Computed values

compound & space group & system & theory & remark & result & lab value \\
\hline
BaSr$_3$Mg$_2$As$_4$ & Cm & +0.75% [001] uniaxial strain & HSE06 & - & theoretical minimum vertical band gap 1.668 eV & - \\
Au$_2$AgNiIn$_2$ & C2 & - & PBEsol+DMFT & - & maximum PM-phase persistent d-shell moment 0.138 μB; largest instantaneous d-shell magnetic moment 0.988 μB; quasiparticle mass renormalization 1.350 & - \\
MoPt2-type VPt$_2$ & - & (001)-plane biaxial strain: +2% & WC & - & density of states N(E) averaged over approximately E$_F$ ± 0.2 eV 0.761 states/eV per atom; average band velocity magnitude at E$_F$ 4.264 10⁵ m/s; strain energy per atom 18.26 meV/atom; mean in-plane normal stress in the tension-positive convention 9.144 GPa & - \\
VGeW & I4mm & - & PBEsol & - & c$_{13}$ 161.2 GPa; c$_{33}$ 384.2 GPa; c$_{44}$ 77.21 GPa; ν$_H$ 0.323; aggregate compressional wave velocity V$_P$ 5.351 km/s; polycrystalline transverse sound velocity 2.736 km/s & - \\
ZnCd3Te4 & R3m & - & r2SCAN & doubtful & mean clamped-ion dielectric constant 7.664; static refractive index n(0) averaged over directions 2.768 & - \\
CoPtAl2 & Pmc21 & - & HISS & - & theoretical band gap 0.0 eV & - \\
Hf$_4$AsPTe$_4$ & C2/m & - & r²SCAN+D3(BJ) & - & ΔE$_f$ -1.1 eV atom⁻¹ & - \\
AgAuZnGeSe$_4$ & I$\bar{4}$ & - & r2SCAN & - & ΔE$_f$ -0.3 eV atom⁻¹ & - \\
Eu$_2$Pd$_3$ & Immm & - & PBEsol & - & magnetic moment per atom 2.8 μB per atom & - \\
RbOsF$_6$ & R$\bar{3}$m & - & RS-DDH & - & theoretical band gap 6.4 eV & - \\
Ta2Ti2GeSi & P4mm & - & vdW-DF3-opt1 & - & density of states N(E) averaged over approximately E$_F$ ± 0.2 eV 0.576 states/eV per atom & - \\
ZrNb & Fd$\bar{3}$m & - & AM05 & - & volume per atom 20 Å3/atom & - \\
K$_2$CaCl$_4$ & C2/m & (010)-plane biaxial strain: +2% & r2SCAN & - & theoretical band gap 5.7 eV & - \\
InGa$_4$PAs$_4$ & R3m & - & r2SCAN & - & CBM effective mass 0.05 mₑ & - \\
In$_2$Ga$_2$N$_3$Sb & Amm2 & - & HSE06 & without LO-TO splitting & maximum zone-center phonon frequency (no LO-TO splitting) 549 cm^-1 & - \\
Nb$_5$V$_2$ & R$\bar{3}$m & - & PBEsol & - & density of states N(E) averaged over approximately E$_F$ ± 0.2 eV 1.504 states/eV per atom & - \\
BaSr2W2O9 & R3m & - & SOGGA11 & doubtful: it includes the strain energy of another functional's geometry & ΔE$_f$ -2.3 eV atom⁻¹ & - \\
LuCuO$_2$ & R$\bar{3}$m & (10$\bar{1}$0)-plane biaxial strain: -1% & MACE-MPA-0 (machine-learned potential) & - & softest optical mode frequency at q = 0 (negative if unstable) 104.1 cm^-1 & - \\
AlScN$_2$ & C2/m & - & PBEsol & - & softest optical mode frequency at q = 0 (negative if unstable) 193.8 cm^-1 & - \\
MnRu2Sb & Fm-3m & - & r2SCAN & - & volume per atom 15 Å3/atom & - \\
Mn3ZnS2Te2 & Pm & +1.2% shear strain between [001] and [010] & HSE06 & - & magnetic moment per atom 0.0 μB per atom & - \\
Zr$_2$SSe$_2$Te & Pm & +1.6% [001] uniaxial strain & r²SCAN+D3(BJ) & - & a-axis lattice constant 6.373 Å; unit-cell parameter b 3.795 Å; cell length c 6.687 Å; mass per unit volume 5.135 g/cc; mean nearest-neighbour (NN) spacing 2.665 Å; minimum first-shell coordination distance d$_{min}$ of Se 2.672 Å & - \\
Cu$_2$InGaS$_4$ & I$\bar{4}$ & +1.5% [110] uniaxial strain & HSE06 & - & cell length c 10.77 Å; mass per unit volume 4.487 g/cc; mean nearest-neighbour (NN) spacing 2.332 Å; minimum first-shell coordination distance d$_{min}$ of In 2.472 Å; longest In–neighbour distance in the first coordination sphere 2.476 Å; average transverse strain -0.442 % & - \\
AgInTe2 & I-42d & - & r2SCAN & - & volume per atom 34 Å3/atom & volume = 33.02 Å³/atom (diffraction) \\